First-principles data

Q: What does LDA give for AgAl2CuSc4 (P4/mmm, No. 123)?
A: The E_form is -0.36 eV per atom.

Q: What does r²SCAN+rVV10 give for BPt (P6_3/mmc, No. 194)?
A: The E_form is 0.20 eV per atom.

Task: estimate the LDA result for Al2MnNi3 (P4/mmm, No. 123) (remark: doubtful: it includes the strain energy of another functional's geometry).
Answer: E_form -0.39 eV per atom

Task: estimate the SevenNet-l3i5 (machine-learned potential) result for MnNi3 (P4/mmm) (remark: doubtful: it relaxed to a cell whose proportions differ from the given one's by over 8%).
Answer: E_form -0.01 eV per atom

Task: estimate the rVV10 result for Hf3S8Ti (P-3m1, No. 164).
Answer: E_form -1.62 eV per atom

Q: What does MACE-MPA-0 (machine-learned potential) give for CoFePt (I4mm, No. 107)?
A: The E_form is -0.09 eV per atom.

Task: estimate the MACE-MPA-0 (machine-learned potential) result for TiRuP (P-62m).
Answer: E_form -1.03 eV per atom

Task: estimate the PET-MAD-S 1.6 (machine-learned potential) result for CdSeTeZn (R3m, No. 160).
Answer: E_form -0.69 eV per atom

Q: What does PBE give for In2Ga3BSb6 (P3m1)?
A: The E_form is 0.07 eV per atom.

Task: estimate the revPBE result for Ta2Co (I4/mcm) (remark: doubtful: it includes the strain energy of another functional's geometry).
Answer: E_form -0.23 eV per atom

Task: estimate the PET-OMat-S (machine-learned potential) result for Br3CsZn (P6_3/mmc, No. 194).
Answer: E_form -1.38 eV per atom

Task: estimate the PBE result for AlGa (R-3m, No. 166) (remark: doubtful: it includes the strain energy of another functional's geometry).
Answer: E_form 0.04 eV per atom

Task: estimate the PBEsol result for TiPtNi2Si4 (Pm).
Answer: E_form -0.51 eV per atom

Task: estimate the LAK result for AsPTe2Th2 (P-4m2, No. 115) (remark: doubtful: it includes the strain energy of another functional's geometry).
Answer: E_form -1.23 eV per atom

Task: estimate the PBEsol result for HfO4Ti (P4/mmm, No. 123).
Answer: E_form -3.23 eV per atom
When HfO4Ti (orthorhombic alpha-PbO2 type, disordered, Pbcn) is measured, the formation enthalpy is -2034 kJ/mol (powder, 298 K, oxide-melt solution calorimetry with tabulated oxide enthalpies).

Task: estimate the revPBE result for HfSi8Ti4Zr3 (Pmm2, No. 25).
Answer: E_form -0.50 eV per atom

Q: What does rev-vdW-DF2 give for Ge2SbTe5Y (P3m1, No. 156)?
A: The E_form is -0.46 eV per atom.

Q: What does revTPSS give for GePt3Si3Ti (Pm, No. 6) (remark: doubtful: it includes the strain energy of another functional's geometry)?
A: The E_form is -0.60 eV per atom.

Q: What does PBEsol give for NbRu6Ta5 (C2/m, No. 12)?
A: The E_form is -0.28 eV per atom.

Q: What does MACE-MPA-0 (machine-learned potential) give for Si6TaTiV (P2, No. 3)?
A: The E_form is -0.50 eV per atom.

Task: estimate the PBEsol result for FeMgO2 (P4/mmm, No. 123).
Answer: E_form -1.61 eV per atom

Q: What does rev-vdW-DF2 give for Cd3O8Sn5 (Fmm2, No. 42)?
A: The E_form is -1.21 eV per atom.

Q: What does PBEsol give for AsGaInN (R3m, No. 160)?
A: The E_form is 0.17 eV per atom.

Task: estimate the PET-OMat-S+D3(BJ) (machine-learned potential) result for β-N4Sn3.
Answer: E_form 0.16 eV per atom

Task: estimate the PET-OMat-S (machine-learned potential) result for CdZr2NiIn (Cmmm).
Answer: E_form -0.31 eV per atom

Q: What does MS2 give for C3TaVW (P3m1, No. 156) (remark: doubtful: it includes the strain energy of another functional's geometry)?
A: The E_form is -0.22 eV per atom.

Task: estimate the PBEsol result for HfZr2SiO8 (R-3m).
Answer: E_form -3.08 eV per atom

Task: estimate the PET-OMat-S (machine-learned potential) result for AlSc (Fd-3m, No. 227).
Answer: E_form -0.06 eV per atom

Q: What does MACE-MPA-0 (machine-learned potential) give for C5Si3Ta2 (P3m1, No. 156)?
A: The E_form is -0.10 eV per atom.

Q: What does rSCAN give for CoNiSi (P3m1, No. 156) (remark: doubtful: it includes the strain energy of another functional's geometry)?
A: The E_form is -0.36 eV per atom.

Q: What does LDA give for In2Sb2Se3Te3 (Imm2, No. 44)?
A: The E_form is -0.19 eV per atom.

Q: What does PET-OMat-S (machine-learned potential) give for Cd2Zr (Fd-3m, No. 227)?
A: The E_form is -0.03 eV per atom.